trigonal Ga₃NAs₂ (No. 156), -0.5% uniaxial deformation along [0001]; PBE+D4; N(E) within ~0.2 eV of EF 0.103 states/eV per atom
orthorhombic Nb₂SiS (No. 44), with the lattice vectors of Nb₂GeS; revTPSS (remark: doubtful); N(E) within ~0.2 eV of EF 0.183 states/eV per atom
rhombohedral Ta₃WC₄ (No. 166), at 5 GPa; PBE; N(E) within ~0.2 eV of EF 0.332 states/eV per atom
orthorhombic TaW₂ (No. 69); PBEsol; N(E) within ~0.2 eV of EF 0.438 states/eV per atom; ⟨vF⟩ 7.847 10⁵ m/s; free-carrier plasma energy averaged over all directions 7.198 eV; bulk resistivity × MFP, directional mean 8.823 10⁻¹⁶ Ω m²
tetragonal LiAg₃ (No. 139); LDA; N(E) within ~0.2 eV of EF 0.293 states/eV per atom; ⟨vF⟩ 10.67 10⁵ m/s
orthorhombic monostrontium ruthenate (No. 74); PBE; N(E) within ~0.2 eV of EF 0.389 states/eV per atom; spin polarization near EF -52.47 %; largest local magnetic moment (spin contribution) 1.068 Bohr magnetons [measured: SrRuO3 (perovskite, Pnma): ordered moment 1.4 μB (for Ru, neutron diffraction)]
monoclinic NbTaAl₆ (No. 12), +2% biaxial strain in (001), no Poisson relaxation; PBE; N(E) within ~0.2 eV of EF 0.152 states/eV per atom; E_strain 11.81 meV/atom; avg. in-plane stress (+ = tension) 5.756 GPa
orthorhombic Au₂ClBr (No. 38); MS2; N(E) within ~0.2 eV of EF 0.172 states/eV per atom; ⟨vF⟩ 3.661 10⁵ m/s
diamond cubic elemental tin; r²SCAN; N(E) within ~0.2 eV of EF 0.029 states/eV per atom; Hill shear modulus 25.39 GPa; Hill-averaged Young's modulus 63.77 GPa; elastic stiffness constant C11 67.52 GPa; elastic stiffness constant C12 31.60 GPa; elastic stiffness constant C44 32.01 GPa [measured: C11 69 GPa (cubic, single crystal), C12 29.3 GPa (gray tin, 300 K), C44 36.2 GPa (inelastic neutron scattering); Sn (I41/amd): shear modulus 20.8 GPa (polycrystal, rolled), Young's modulus 44.3 GPa (298 K, commercially pure)]
trigonal AgIr₃Ni₂ (No. 156); r²SCAN; N(E) within ~0.2 eV of EF 0.830 states/eV per atom; spin polarization near EF -12.71 %; largest local magnetic moment (spin contribution) 0.967 Bohr magnetons
monoclinic Pd₂Ni₂GeSi₃ (No. 6), +1.5% biaxial strain in (010), no Poisson relaxation; r²SCAN; N(E) within ~0.2 eV of EF 0.270 states/eV per atom; E_strain 6.624 meV/atom; avg. in-plane stress (+ = tension) 4.880 GPa
hexagonal hafnium(III) nitride (No. 194); PBEsol; N(E) within ~0.2 eV of EF 0.267 states/eV per atom
rhombohedral PdAu (No. 166), +3.6% biaxial strain in (10-10), no Poisson relaxation; PBE (remark: doubtful); N(E) within ~0.2 eV of EF 0.708 states/eV per atom
BaFe2HfO6 (P4/mmm); PBE; N(E) within ~0.2 eV of EF 0.588 states/eV per atom; spin polarization near EF -64.70 %; Hill shear modulus 60.03 GPa; Hill-averaged Young's modulus 159.2 GPa; elastic stiffness constant C11 206.9 GPa; elastic stiffness constant C12 169.5 GPa
tetragonal MnCoPd₃Ni₃ (No. 115), +1% uniaxial deformation along [001]; PBEsol; N(E) within ~0.2 eV of EF 1.088 states/eV per atom; spin polarization near EF -68.47 %; largest local magnetic moment (spin contribution) 3.683 Bohr magnetons; E_strain 0.619 meV/atom; tension-positive uniaxial stress 1.548 GPa
monoclinic GePb₃C₃Sn (No. 6); MS2; N(E) within ~0.2 eV of EF 0.174 states/eV per atom
cubic elemental potassium (No. 229), at 3 GPa; PBE; N(E) within ~0.2 eV of EF 0.679 states/eV per atom; ⟨vF⟩ 8.014 10⁵ m/s; free-carrier plasma energy averaged over all directions 4.724 eV; bulk resistivity × MFP, directional mean 17.34 10⁻¹⁶ Ω m² [measured: K (bcc, Im-3m) at ambient pressure: plasma energy 3.72 eV (optical)]
rhombohedral HgZnS₂ (No. 166); PBE; N(E) within ~0.2 eV of EF 0.292 states/eV per atom; ⟨vF⟩ 4.120 10⁵ m/s
Fe2CoNi5 (Pmmm); r²SCAN; N(E) within ~0.2 eV of EF 0.397 states/eV per atom; spin polarization near EF -35.86 %; largest local magnetic moment (spin contribution) 3.086 Bohr magnetons
orthorhombic TaNbAsP (No. 44); PBE; N(E) within ~0.2 eV of EF 0.176 states/eV per atom
tetragonal titanium monosilicide (No. 129); SCAN; N(E) within ~0.2 eV of EF 0.968 states/eV per atom
GeSi7 (R3), +1.6% biaxial strain in the (0001) plane; optB88-vdW (remark: doubtful); N(E) within ~0.2 eV of EF 0.093 states/eV per atom
hexagonal ZrNbN₂ (No. 187), +0.5% isotropic strain within the (0001) plane; PBEsol; N(E) within ~0.2 eV of EF 0.396 states/eV per atom; ⟨vF⟩ 4.257 10⁵ m/s; E_strain 1.080 meV/atom; avg. in-plane stress (+ = tension) 3.101 GPa
Co2PtRuSi4 (Pm); PBE; N(E) within ~0.2 eV of EF 0.387 states/eV per atom